HgSe2Zn [#156] was studied in DFT (PBE) (remark: without LO-TO splitting), where its maximum zone-center phonon frequency (no LO-TO splitting) equals 194 cm-1.
Within DFT (PBEsol), a (0001)-oriented SiSn surface [#187] (slab thickness 13.9 Å, H-passivated) is found to have an ionization potential (IP) of 4.34 eV.
HfTe2 [P-3m1] was studied in DFT-LDA (remark: doubtful: it includes the strain energy of another functional's geometry), where its E_f equals -0.82 eV atom⁻¹.
Within DFT (PBE), a (100)-oriented Ge2TiV surface [#44] (4.8 Å thick) (remark: doubtful: it includes the strain energy of another functional's geometry) is found to have a γ_surf of 1.54 J/m².
Within PBE+D3, Al2InN3 [#8] is found to have a volume per atom of 12.1 Å^3/atom.
CoSi2 [I4/mmm] (under +1% of biaxial strain in the (001) plane) was studied in DFT (PBEsol), where its cell parameter a equals 3.804 Å and its unit-cell parameter c equals 5.238 Å.
Mo3S8V [#6] was studied in r2SCAN+D3(BJ), where its crystallographic density Dx equals 4.639 g/cm³, its mean nearest-neighbour (NN) spacing equals 2.381 Å, its cell parameter a equals 5.706 Å, its b-axis length equals 3.185 Å, its unit-cell parameter c equals 11.78 Å and its interaxial angle β in the conventional cell equals 95.62 degrees.
Within DFT (PBE), the (100) surface of rutile CrO2 [P42/mnm] (6.7 Å film) is found to have a γ_surf of 0.95 J/m².
a (11-20)-oriented GeSi2 surface [#156] (slab thickness 3.9 Å, H-passivated) was studied in DFT-LDA, where its electron affinity equals 2.75 eV.
a (100)-oriented AlAsPdTi surface [#31] (3.6 Å thick) was studied in DFT (PBE), where its electron affinity equals 4.20 eV.
Within r2SCAN+rVV10, a (10-10)-oriented MoSi2W surface [#164] (10.7 Å thick) is found to have a DOS within ~0.2 eV of EF of 0.539 states/eV per atom.
Within DFT (PBEsol), substitutional Zn on the Ga site in a sheet of GaInTe2 (on 1 of 9 sublattice sites) (remark: doubtful) is found to have a M_tot per cell of 0.500 μ_B and a maximum atom-resolved spin moment of 0.035 μ_B.
A sheet of beta-GaS [P63/mmc] (3 layers) was studied in HSE06@PBE, where its ionization potential (IP) equals 6.33 eV. Experimentally, GaS (P63/mmc) has an ionisation energy of 6.5 eV.
A sheet of Ga2SSe was studied in DFT (PBE), where its electron affinity equals 4.00 eV.
A sheet of BN [P-6m2] (1 layer) was studied in HSE06 hybrid DFT, where its theoretical band gap equals 5.65 eV. Experiment gives BN (P-6m2) an optical gap of 5.83 eV (film, 1 layer, UV-vis absorption).
NiCu9 [P-6m2] was studied in DFT-LDA (remark: doubtful: it includes the strain energy of another functional's geometry), where its E_f equals 0.03 eV atom⁻¹.